Q: What does SCAN give for cubic NbPt<sub>3</sub> in No. 221 (remark: doubtful: it includes the strain energy of another functional's geometry)?
A: The energy of formation is -0.65 eV/atom.

Task: estimate the PBEsol+DMFT result for marcasite-type nickel diselenide in No. 58.
Answer: computed band gap 0.00 eV

Q: What does HSE06 hybrid DFT give for triclinic CuAgCdSnSTe<sub>3</sub> in No. 1?
A: The computed band gap is 0.68 eV.

Task: estimate the DFT (PBEsol) result for tetragonal Ba<sub>2</sub>BeN<sub>2</sub> in No. 139 (-0.75% uniaxial strain along [100]) (remark: doubtful).
Answer: static permittivity 43.6

Task: estimate the r²SCAN+D3(BJ)-ATM result for CuY2ScN in P4/mmm.
Answer: density of states within about 0.2 eV of the Fermi level 0.532 states/eV per atom

Q: What does rSCAN give for cubic Hg<sub>3</sub>Te<sub>2</sub>Cl<sub>2</sub> in No. 199?
A: The volume is 30.2 Å³/atom.
Experimentally, it has a volume of 29.01 Å³/atom (diffraction).

Q: What does SevenNet-0 (machine-learned potential) give for tetragonal CaTi<sub>2</sub>Cu<sub>3</sub> in No. 123?
A: The elastic constant C44 is 22.73 GPa, the Poisson's ratio (Hill average) is 0.391, the longitudinal speed of sound in a polycrystal is 4.514 km/s, the transverse speed of sound in a polycrystal is 1.911 km/s and the elastic Debye temperature is 251.6 K.

Task: estimate the mTASK result for 2H-stannic sulfide.
Answer: computed smallest direct gap 2.896 eV
When it is measured, the smallest direct gap is 2.88 eV (CdI2 type (C6), direct transition, optical absorption).

Task: estimate the DFT (PBEsol) result for AgCNS in Pnnm (-1.5% biaxial strain in the (001) plane) (remark: without LO-TO splitting).
Answer: top optical phonon 2142 cm-1
In experiments on unstrained AgCNS (C2/c), the highest zone-centre phonon is 2150 cm⁻¹ (powder, Raman).

Q: What does DFT-LDA give for tetragonal ZrTiGe<sub>2</sub>O<sub>8</sub> in No. 82?
A: The energy of mixing from ZrGeO4 and TiGeO4 in the I41/a structure is 16.50 meV/atom.

Q: What does DFT (PBEsol) give for cubic RuRhCdSn in No. 216?
A: The volume is 16.0 Å³/atom.

Task: estimate the HSE06 hybrid DFT result for orthorhombic ScMoN<sub>3</sub> in No. 63.
Answer: computed band gap 1.25 eV